Computed values

crystal, space group, theory, result, observed
silver molybdate, #8, DFT-HSE06, computed minimum direct band gap 3.44 eV; computed Eg^SOC 3.01 eV, "Ag2MoO4 (Fd-3m): optical gap = 3.38 eV (the highest of five samples, the lowest being 3.30 eV, at an unstated temperature, by diffuse reflectance, on a powder)"
cesium indium pyrophosphate, #14, DFT-HSE06, computed minimum direct band gap 6.11 eV; computed Eg^SOC 5.99 eV, -
GdCu₂O₄, #15, DFT-HSE06, computed minimum direct band gap 1.88 eV, -
Li₂Mg₃PuO₆, #12, DFT-HSE06, computed minimum direct band gap 3.64 eV, -
Rb₂CeSc₂S₆, #12, DFT-HSE06, computed minimum direct band gap 2.57 eV; computed Eg^SOC 2.36 eV, -
Ba5TeS4, C2/m, DFT-HSE06, computed minimum direct band gap 2.65 eV; computed Eg^SOC 2.37 eV; computed lowest direct energy gap with spin–orbit effects 2.54 eV, -
gallium albite (NaGaSi₃O₈), -, DFT-HSE06, computed minimum direct band gap 6.50 eV; computed Eg^SOC 6.48 eV, -
BiNi2SnO6, R3, r²SCAN+U, computed minimum direct band gap 0.52 eV; computed Eg^SOC 0.15 eV, -
Na₃Rh₂USe₆, #12, DFT-HSE06, computed minimum direct band gap 0.54 eV, -
AgSn(SO₄)₂, #148, DFT-HSE06, computed minimum direct band gap 1.36 eV; computed Eg^SOC 1.11 eV, -
natrochalcite-type NaNi₂H₃S₂O₁₀, -, DFT-HSE06, computed minimum direct band gap 5.59 eV, -
Ca₄As₂Te, #227, DFT-HSE06, computed minimum direct band gap 2.08 eV; computed Eg^SOC 2.03 eV; computed lowest direct energy gap with spin–orbit effects 2.03 eV, -